DFT results

With PET-OMat-S (machine-learned potential), we obtain for TiCrSe2 (space group P-3m1) a volume per atom of 17.9 Å³ per atom.

With PBEsol, we obtain for Na2Mn3TaO8 (space group R-3m) (remark: not the ground state) a volume per atom of 11.8 Å³ per atom.

Calculations on CaGa2 (space group P63/mmc) ((0001) biaxial strain, ε = -1%) with PET-OMat-S (machine-learned potential) yield a volume per atom of 21.3 Å³ per atom.

Calculations on Hf2ZrNbO8 (space group Pmm2) (+2.4% [001] uniaxial strain) with MACE-MPA-0 (machine-learned potential) yield a volume per atom of 11.5 Å³ per atom.

As measured, unstrained K3As (P63/mmc) has a volume of 36.99 Å³/atom (diffraction). Calculations on potassium arsenide (space group Fm-3m) ((110) biaxial strain, ε = +2%) with PET-OMat-S (machine-learned potential) yield a volume per atom of 35.4 Å³ per atom.

Calculations on ordered Hf0.5Zr0.25Ti0.25Si (space group Pm) with PBE yield a volume per atom of 16.8 Å³ per atom.

With PBE, we obtain for Sc2Cr3Si5 (space group Ibam) a volume per atom of 14.8 Å³ per atom.

Calculations on Ti5HfCN5 (space group Cm) with PET-MAD-S 1.6 (machine-learned potential) yield a volume per atom of 10.1 Å³ per atom.

Calculations on MgAl (space group Imma) with PET-OMAD-S (machine-learned potential) yield a volume per atom of 18.9 Å³ per atom.

Calculations on CdMg2CuO4 (space group Pm) with PBEsol yield a volume per atom of 12.7 Å³ per atom.

With PBE, we obtain for NbZrO4 (space group P-4m2) a volume per atom of 11.1 Å³ per atom.

Calculations on CaRh2 (space group Fd-3m) (at 2.5 GPa) with PBEsol yield a volume per atom of 16.9 Å³ per atom.

With MACE-MPA-0 (machine-learned potential), we obtain for Ni2PCl (space group P-4m2) ((001) biaxial strain, ε = +2%) a volume per atom of 17.1 Å³ per atom.

Calculations on SrAl2Si2 (space group P-3m1) (+2% uniaxial strain along [0001]) with PBE yield a volume per atom of 23.2 Å³ per atom.

With r2SCAN, we obtain for InAlO3 (space group Pm-3m) a volume per atom of 9.9 Å³ per atom.

With PBEsol, we obtain for HfSnO4 (space group P21/m) ((010) biaxial strain, ε = -1%) a volume per atom of 11.4 Å³ per atom.

Calculations on GaPbTe (space group R-3m) ((0001) biaxial strain, ε = -0.5%) with rev-vdW-DF2 yield a volume per atom of 32.0 Å³ per atom.

With PBE, we obtain for Mg3CuO4 (space group P2/m) a volume per atom of 9.6 Å³ per atom.

Calculations on ordered Cd0.8Zn0.2Te (space group Imm2) with PET-MAD-S 1.6 (machine-learned potential) yield a volume per atom of 33.8 Å³ per atom.

With SevenNet-0 (machine-learned potential), we obtain for CaV2As2 (space group P-3m1) (+1.5% biaxial strain in the (0001) plane) a volume per atom of 19.8 Å³ per atom.

With r2SCAN, we obtain for MoCrSi2 (space group P21) ((100) biaxial strain, ε = -0.8%) a volume per atom of 13.0 Å³ per atom.

With PBE, we obtain for magnesium silicon arsenide (space group P3m1) a volume per atom of 24.8 Å³ per atom.

Experimentally, CrN (Fm-3m) at ambient pressure has a volume of 8.92 Å³/atom (diffraction). With PBE, we obtain for chromium nitride (space group I4/mmm) (at p = 2.5 GPa) a volume per atom of 8.8 Å³ per atom.

With PBEsol, we obtain for RuAl2 (space group I4/mmm) (at p = 10 GPa) a volume per atom of 13.1 Å³ per atom.

Calculations on RuNiSi4 (space group R-3m) with SevenNet-0 (machine-learned potential) yield a volume per atom of 14.3 Å³ per atom.

Calculations on Mn2SiMoO7 (space group Cm) with PBEsol yield a volume per atom of 12.3 Å³ per atom.

Calculations on Cd2SeTe (space group R-3m) with PBEsol yield a volume per atom of 24.7 Å³ per atom.

Calculations on InAl2P3 (space group P3m1) (at 8 GPa) with MACE-MPA-0+D3(BJ) (machine-learned potential) yield a volume per atom of 20.3 Å³ per atom.

With PET-OMat-S (machine-learned potential), we obtain for ordered In0.125Ga0.25Al0.625N (space group P-42m) ((001) biaxial strain, ε = -0.5%) a volume per atom of 11.5 Å³ per atom.

Calculations on Ba2CoWS6 (space group Fm-3m) (at 8 GPa) with PBE yield a volume per atom of 19.7 Å³ per atom.

With PBE, we obtain for NaNbOH3 (space group P-1) a volume per atom of 11.9 Å³ per atom.

With PBEsol, we obtain for ordered Na0.5Li0.5Ba3N (space group P-6m2) a volume per atom of 40.4 Å³ per atom.